Simulation summary

| crystal | space group | functional | remark | result | measured |
|---|---|---|---|---|---|
| Hf$_2$N$_2$O | #15 | r²SCAN | - | shortest interatomic distance involving Hf 2.064 Å | - |
| InMg$_4$Sb | #166 | PBE+D3(BJ) | doubtful: it includes the strain energy of another functional's geometry | formation energy from the elements -0.14 eV/atom | - |
| ScNi | #221 | r²SCAN | - | volume per atom 15.7 A^3/atom | volume 15.94 Å³/atom (diffraction) |
| NbMoRu3Co3 | Pm | SevenNet-l3i5 (machine-learned potential) | - | formation energy from the elements -0.09 eV/atom | - |